Calculated properties

According to SevenNet-l3i5 (machine-learned potential), orthorhombic perovskite BTO (-1.2% biaxial strain in the (100) plane) (remark: without LO-TO splitting) has a highest-frequency Γ mode without LO–TO splitting of 535 1/cm. Measurements on unstrained BaTiO3 (Amm2) find a highest zone-centre phonon of 532 cm⁻¹ (Raman scattering).
At the vdW-DF2 level, Ga2CS (space group R3m) (remark: without LO-TO splitting) shows a highest-frequency Γ mode without LO–TO splitting of 542 1/cm.
According to PBEsol, cubic gallium antimonide (-2% biaxial strain in the (001) plane) (remark: without LO-TO splitting) has a highest-frequency Γ mode without LO–TO splitting of 231 1/cm. Experimentally, unstrained GaSb (zinc blende, F-43m) has a highest zone-centre phonon of 225.6 cm⁻¹ (Raman scattering).
At the PET-OMat-S (machine-learned potential) level, AgCuBr2 (space group R-3m) (remark: without LO-TO splitting) shows a highest-frequency Γ mode without LO–TO splitting of 132 1/cm.